Simulation summary

Within MACE-MPA-0+D3(BJ) (machine-learned potential), Al4PAsSb2 (Cm) (+2% equibiaxial strain in (100)) is found to have a lowest optical-branch frequency at the BZ center (negative for an imaginary mode) of 62.86 1/cm.
Within DFT (PBEsol), TiSi2O6 (C2) (+1% equibiaxial strain in (100)) is found to have a lowest optical-branch frequency at the BZ center (negative for an imaginary mode) of 74.43 1/cm, a direction-averaged optical dielectric constant of 2.856 and a zero-frequency electronic refractive index (directional average) of 1.690.
Within PET-MAD-S 1.6 (machine-learned potential), Sc3AlN4 (I4/mmm) (+1% (001) biaxial strain, out-of-plane dimension fixed) is found to have a lowest optical-branch frequency at the BZ center (negative for an imaginary mode) of -107.7 1/cm.
Within PBE+D3(BJ), SnGeO4 (I-4m2) (+1.2% uniaxial strain along [001]) is found to have a lowest optical-branch frequency at the BZ center (negative for an imaginary mode) of 135.1 1/cm.
rhombohedral WS2 (-1.5% equibiaxial strain in (0001)) was studied in r2SCAN+D3(BJ), where its lowest optical-branch frequency at the BZ center (negative for an imaginary mode) equals 303.8 1/cm, its direction-averaged optical dielectric constant equals 10.59, its zero-frequency electronic refractive index (directional average) equals 3.254 and its refractive index difference ne − no equals -1.226. Experimentally, WS2 (P63/mmc) has a size of the birefringence of 1.31 (roughly, optically negative, for light of 1,550 nm, by spectroscopic ellipsometry, on exfoliated multilayer flakes). Experimentally, unstrained WS2 (3R, R3m) has an electronic permittivity of 6.8 (along c, 77 K, derived from reflectance at 0.83 um, liquid-nitrogen temperature). Experimentally, unstrained WS2 (layered, uniaxial, P63/mmc) has a refractive index of 2.44 (at 1550 nm, along c, spectroscopic ellipsometry).
MgCdZn4O6 (P2/m) was studied in MACE-MPA-0 (machine-learned potential), where its lowest optical-branch frequency at the BZ center (negative for an imaginary mode) equals 91.15 1/cm.
AgInAsCl (I2_12_12_1) was studied in PET-OMat-S (machine-learned potential), where its lowest optical-branch frequency at the BZ center (negative for an imaginary mode) equals 18.34 1/cm.
SiGe (I-4m2) (-1.6% biaxial strain in the (001) plane) was studied in Tersoff (force field), where its lowest optical-branch frequency at the BZ center (negative for an imaginary mode) equals 146.5 1/cm.
LiNbO3-type LiTaO3 (+2.25% (0001) biaxial strain, out-of-plane dimension fixed) was studied in DFT (PBEsol), where its lowest optical-branch frequency at the BZ center (negative for an imaginary mode) equals 131.9 1/cm.
Within r2SCAN meta-GGA, GeSi9 (I-4) is found to have a lowest optical-branch frequency at the BZ center (negative for an imaginary mode) of 158.9 1/cm.
KLiZrN2 (P-4m2) was studied in PET-OMat-S (machine-learned potential), where its lowest optical-branch frequency at the BZ center (negative for an imaginary mode) equals 87.11 1/cm.
Al2PSb (R3m) was studied in DFT (PBE), where its lowest optical-branch frequency at the BZ center (negative for an imaginary mode) equals 74.83 1/cm.
Within PET-MAD-S 1.6+D3(BJ) (machine-learned potential), Tl2PbSnICl5 (Pmmm) is found to have a lowest optical-branch frequency at the BZ center (negative for an imaginary mode) of -97.79 1/cm.
Cd2SSe (R-3m) was studied in DFT (PBEsol), where its lowest optical-branch frequency at the BZ center (negative for an imaginary mode) equals -54.62 1/cm.
Within MACE-MPA-0 (machine-learned potential), LaY2AlO6 (P3m1) is found to have a lowest optical-branch frequency at the BZ center (negative for an imaginary mode) of -205.4 1/cm.
InAlS3 (R32) was studied in DFT (PBE), where its lowest optical-branch frequency at the BZ center (negative for an imaginary mode) equals 81.79 1/cm.
Within SevenNet-0 (machine-learned potential), Ta2Nb3C2N3 (Amm2) is found to have a lowest optical-branch frequency at the BZ center (negative for an imaginary mode) of 43.10 1/cm.
MgZnO2 (P-3m1) (uniaxial [11-20] strain of +2.4%, laterally clamped) was studied in rigid-ion Morse (force field), where its lowest optical-branch frequency at the BZ center (negative for an imaginary mode) equals 83.64 1/cm.
Li2PtCd (F-43m) was studied in r2SCAN meta-GGA, where its lowest optical-branch frequency at the BZ center (negative for an imaginary mode) equals 128.8 1/cm.
Within DFT (PBEsol), LiAgH2 (R-3m) is found to have a lowest optical-branch frequency at the BZ center (negative for an imaginary mode) of -361.5 1/cm.
Within SevenNet-0+D3(BJ) (machine-learned potential), Ti2N2FBr (Pmm2) is found to have a lowest optical-branch frequency at the BZ center (negative for an imaginary mode) of 60.88 1/cm.
Within MACE-MPA-0 (machine-learned potential), ThB2C (R-3m) is found to have a lowest optical-branch frequency at the BZ center (negative for an imaginary mode) of 81.39 1/cm.
Within r2SCAN meta-GGA, InGaPAs (R3m) (+0.75% [0001] uniaxial strain) is found to have a lowest optical-branch frequency at the BZ center (negative for an imaginary mode) of 64.48 1/cm.
Within PET-OMat-S (machine-learned potential), Nb2CN (P4/mmm) is found to have a lowest optical-branch frequency at the BZ center (negative for an imaginary mode) of -94.96 1/cm.